DFT results

Within hybrid DFT (HSE06), Fe6Co2PtNi (P4mm) is found to have a density of states N(E) averaged over approximately E_F ± 0.2 eV of 0.268 states/eV per atom, a spin polarisation of the electronic states near the Fermi level of -22.53 % and a highest spin moment of any atom of 3.502 μ_B.

In the lab, CsCl (Pm-3m) shows a band gap of 8.3 eV. rock-salt CsCl (Fm-3m) was studied in vdW-DF2, where its calculated lowest direct bandgap equals 4.543 eV.

Within rev-vdW-DF2, AgSe2Br6 (P-1) (at p = 1 GPa) is found to have a volume per atom of 28.8 A^3/atom.

ZrRh6Al (P4/mmm) was studied in mBEEF, where its density of states N(E) averaged over approximately E_F ± 0.2 eV equals 0.703 states/eV per atom.

Ca3FeNb2O9 (P-3m1) was studied in DFT (PBEsol) (remark: without LO-TO splitting), where its highest-frequency Γ mode without LO–TO splitting equals 832 1/cm.

Zr2Ti2Zn (Cmmm) (constrained to the Zr2Ti2Ag lattice) was studied in optB88-vdW, where its calculated energy gap equals 0.00 eV.

Within MACE-MPA-0 (machine-learned potential), La4NiPdSn8 (Cm) is found to have a formation enthalpy of -0.72 eV/atom.

Within HISS, C3H3BrN2O3 (P21/m) (+1% equibiaxial strain in (001)) is found to have a calculated energy gap of 4.72 eV.

GaIn2AlN4 (I4/mmm) was studied in DFT (PBEsol), where its formation enthalpy equals -0.14 eV/atom.

Within DFT (r2SCAN), Pd2Si3 (P63/mmc) (remark: without LO-TO splitting) is found to have a highest-frequency Γ mode without LO–TO splitting of 331 1/cm.

Experiment gives Cu2ZnSnS4 (kesterite, I-4) a density of 4.56 g/cm³. Within DFT (r2SCAN), Cu2ZnSnS4 (Aem2) is found to have a ρ of 4.549 g/cc, a mean nearest-neighbor separation of 2.296 Å, an a-axis lattice constant of 7.682 Å, a cell length b of 7.747 Å and a c lattice constant of 10.78 Å.

Within HSE06@PBE, ZnSiO3 (R32) ((0001) plane strained biaxially by -1.5%, remaining dimensions unchanged) is found to have a calculated lowest direct bandgap of 6.014 eV.

Mg3Y2Lu2Co2 (Pm) was studied in DFT (r2SCAN), where its ρ equals 5.749 g/cc and its mean nearest-neighbor separation equals 2.715 Å.

Mg3Al2S6 (R3) was studied in DFT (r2SCAN), where its harmonic average of the effective mass of holes over crystal directions equals 2.119 m_e, its G_Hill equals 20.89 GPa, its Hill-averaged Young's modulus equals 54.06 GPa, its elastic constant C11 equals 69.00 GPa and its elastic constant C12 equals 28.51 GPa.

Within PET-OMAD-S (machine-learned potential), Ti4C3Sn (R-3m) is found to have a volume per atom of 12.3 A^3/atom.

In experiments on SrTiO3 (Pm-3m), the band gap is 3.2 eV (powder, photoelectrochemical photocurrent spectrum). SrTiO3 (R3m) was studied in hybrid DFT (HSE06), where its calculated energy gap equals 3.31 eV.

Within rMS-RPBEl, HgSnZnSe3 (P3m1) is found to have a density of states N(E) averaged over approximately E_F ± 0.2 eV of 0.228 states/eV per atom.

Within DFT (r2SCAN), NiCu5Sn2 (Pmm2) is found to have a ρ of 9.276 g/cc, a mean nearest-neighbor separation of 2.604 Å, an a-axis lattice constant of 4.299 Å, a cell length b of 5.392 Å, a c lattice constant of 4.741 Å and a mean distance d_avg of the 12 nearest atoms from the Ni site of 2.680 Å.

Experiment gives Hf2Zn3Al3 (alloy, Pm-3m) a formation enthalpy of -360.8 kJ/mol (300 K, direct drop calorimetry). Hf2Zn3Al3 (Pmmm) was studied in MS-B86bl (remark: doubtful: it includes the strain energy of another functional's geometry), where its formation enthalpy equals -0.37 eV/atom.

cubic perovskite CsMgF3 (initial space group I4/mcm) was studied in hybrid DFT (HSE06), where its ρ equals 4.766 g/cc, its mean nearest-neighbor separation equals 2.280 Å, its a-axis lattice constant equals 4.210 Å and its shortest interatomic distance involving Mg equals 2.105 Å.

Within SevenNet-0 (machine-learned potential), ScTaC2 (Pmmn) (-3% axial strain along [100] at fixed cross-section) is found to have a strain-induced change in total energy of 13.82 meV per atom and a uniaxial normal stress (compression negative) of -12.18 GPa.

Pb3CdSSe3 (Imm2) (+2% uniaxial strain along [100]) was studied in r2SCAN+rVV10, where its a-axis lattice constant equals 4.185 Å, its cell length b equals 8.451 Å, its c lattice constant equals 12.28 Å, its ρ equals 7.673 g/cc, its mean nearest-neighbor separation equals 2.771 Å and its min. S–1NN distance equals 2.681 Å.

Within PET-OMat-S (machine-learned potential), CGe11Si2 (R3m) is found to have a volume per atom of 21.7 A^3/atom.

Ba2TlSbO6 (P4/mmm) (P4/mmm ordered phase, 33% dissimilar pairs) was studied in DFT (r2SCAN), where its relative energy vs. Fm-3m ordering equals 69.00 meV per atom.